At the HSE06 hybrid DFT level, monoclinic WTi₂C₂ [Cm, monoclinic] shows a V/N of 11.4 Å^3/atom. According to CHGNet 0.3.0 (machine-learned potential), WPt5 [P-62m] (at 1.5 GPa) has a V/N of 15.5 Å^3/atom. According to AM05, orthorhombic Ti₄CN₃ [Cmmm, orthorhombic] has a V/N of 9.4 Å^3/atom. At the DFT (PBEsol) level, EuGe2-type barium disilicide shows a V/N of 24.4 Å^3/atom. When it is measured, the volume is 25.20 Å³/atom (diffraction).